Simulation summary

According to GW (G0W0@PBEsol), K2HgGeSe4 (100) in I-42m (film thickness 7.9 Å) has a computed smallest direct gap of 3.893 eV.
According to vdW-DF2, Zn5STe4 in Imm2 has a computed smallest direct gap of 0.714 eV.
At the r2SCAN+D3(BJ)-ATM level, Li2NbO3 (010) in C2/m (film thickness 13.2 Å) shows a computed smallest direct gap of 1.209 eV.
At the HSE06 level, trigonal lithium hexafluorozirconate (10-11) (film thickness 12.6 Å) shows a computed smallest direct gap of 8.692 eV.
According to HSE06, silver aluminum selenide in R-3m has a computed smallest direct gap of 2.270 eV. Experimentally, AgAlSe2 (chalcopyrite, I-42d) has a band gap of 2.55 eV.
According to HSEsol, Cs2PoI6 (111) in Fm-3m (film thickness 6.8 Å) has a computed smallest direct gap of 2.797 eV.
According to r2SCAN+D3(BJ)-ATM, AgCd2AlSe4 (100) in I-42m (film thickness 6.0 Å) has a computed smallest direct gap of 1.710 eV.
At the HISS+SOC level, Na4InBr5 in I4/m shows a computed smallest direct gap of 3.495 eV.
At the HSE06 level, YInV2O8 in I-4m2 shows a computed smallest direct gap of 4.241 eV and a hole mass (harmonic mean over directions) of 3.866 m_e.
According to r2SCAN+D3(BJ), a free-standing 2D crystal of MgCd2Cl6 in C2/m (2-layer stack) has a computed smallest direct gap of 4.725 eV.
At the HSE06 level, SrAu2SiSe4 (010) in I222 (film thickness 7.7 Å) shows a computed smallest direct gap of 2.485 eV.
According to LDA, a (11-20)-oriented film of CdInSbSe (slab thickness of about 9 Å, indexed in the ordered cell, Sb atoms nearest the surface replaced with P) has a computed smallest direct gap of 0.973 eV.
At the HSE06 level, CaSn2S3 (110) in I4/mmm (film thickness 8.6 Å) shows a computed smallest direct gap of 1.187 eV.
According to HSE06, Sr2LuNbO6 double perovskite (010) (film thickness 5.8 Å) has a computed smallest direct gap of 4.349 eV.
At the HSE06 level, SrAuSbSe3 (010) in P21/m (film thickness 6.0 Å) shows a computed smallest direct gap of 1.492 eV.
According to HSE06, NaO2Cl (010) in C2/c (film thickness 12.9 Å) has a computed smallest direct gap of 4.319 eV.
At the PBEsol level, SrLaAgSTe2 (010) in Cmcm (film thickness 14.4 Å) shows a computed smallest direct gap of 1.034 eV.
At the SOGGA level, a (11-20)-oriented film of Rb2K2BeAs2 (slab thickness of about 8 Å, indexed in the ordered cell, Be atoms nearest the surface replaced with Zn) shows a computed smallest direct gap of 0.263 eV.
At the GW (G0W0@r2SCAN) level, α-ZrNCl in Pmmn shows a computed smallest direct gap of 2.942 eV. In experiments on ZrNCl (R-3m), the smallest direct gap is 3.4 eV (at an unstated temperature, by optical absorption).
At the GW (G0W0@PBEsol) level, MgSbSe2I in C2/m shows a computed smallest direct gap of 1.983 eV.
According to HSE06, Ag2TeS3 (010) in Cc (film thickness 17.0 Å) has a computed smallest direct gap of 2.587 eV.
At the HSE06 level, AgCuIn2S4 in I-42m shows a computed smallest direct gap of 1.143 eV.
According to HSE06, In2AsSb (110) in Pmc21 (film thickness 7.7 Å) has a computed smallest direct gap of 1.349 eV. In the lab, InAs0.50Sb0.50 (alloy, zinc blende, F-43m) shows a band gap of 0.11 eV (film, 5 K, magneto-infrared transmission).
According to HISS, Ga3AlSeTe5 in Cm has a computed smallest direct gap of 1.577 eV.